Calculated properties

crystal  space group  system  theory  remark  computed band gap [eV]  expt.
triclinic CuWO4  P-1  -  HSE06  -  3.57  band gap = 2.3 eV (triclinic, wolframite-related, 300 K, optical absorption)
pyrochlore Y2Ti2O7  -  -  RPBE  -  2.77  -
Tl4CdI6  P4/mnc  -  OFR2  -  2.14  optical gap = 2.8 eV (at an unstated temperature)
GaSb  -  -  PBE+D3  -  0.00  band gap = 0.67 eV (direct)
Cs2Hg3I8  Cm  on the r2SCAN+rVV10 structure  B3LYP  it relaxed far from the starting structure  2.89  -
K2Mn(SO4)2·2H2O  P-1  on the r2SCAN+U structure  CAM-B3LYP  -  9.00  -
Cs2HgCl4  Pnma  -  HSE06, corrected for spin-orbit coupling  -  4.41  -
EuGa2Se4  Fddd  at the r2SCAN+rVV10 geometry  r²SCANh  -  1.36  -
α-MgH2  P42/mnm  on the r2SCAN structure  B3LYP  -  5.56  -
P2Se5  P21/c  at the r2SCAN+rVV10 geometry  HISS  -  2.35  -
Tl2O3  Ia-3  on the r2SCAN structure  HSE06  -  0.22  band gap = 1.4 eV (degenerate n-type)
rock salt VO  -  cell and ions relaxed in r2SCAN+U  LAK  -  1.98  -
chalcopyrite AgGaS2  I-42d  -  HSE06  -  2.23  band gap = 2.73 eV (direct)
sillenite Bi12SiO20  -  at the r²SCAN equilibrium geometry  HSE06  -  3.61  band gap = 3.25 eV (sillenite, single crystal)
beta-RuP4  -  at the r²SCAN equilibrium geometry  QSGW  -  1.79  band gap = 0.64 eV (h, triclinic, powder, 400 to 550 K, thermal gap, twice the resistivity activation energy, resistivity vs temperature)
monoclinic K3YF6  -  -  r²SCANh  -  8.43  -
calcite-type VBO3  -  cell and ions relaxed in r2SCAN+U  HISS  -  4.37  -
rhodochrosite (MnCO3)  -  -  RPBE  -  2.77  -
defect chalcopyrite HgGa2Se4  I-4  -  r2SCAN  -  1.38  band gap = 1.95 eV
rhombohedral CsGeCl3  R3m  -  HSE06  -  3.11  -
BiCuOSe  P4/nmm  at the r²SCAN equilibrium geometry  LC-ωPBE  -  5.22  band gap = 0.8 eV (tetragonal ZrCuSiAs type, powder, 300 K, UV-Vis diffuse reflectance)
Co2SiO4  Pnma  -  HSE06  -  4.11  -
O3-LiCoO2  -  cell and ions relaxed in r2SCAN+U  HSE06  -  4.23  -
Pb7Bi4Se13  C2/m  at the r2SCAN+rVV10 geometry  HSE06  -  0.95  band gap = 0.23 eV (diffuse reflectance)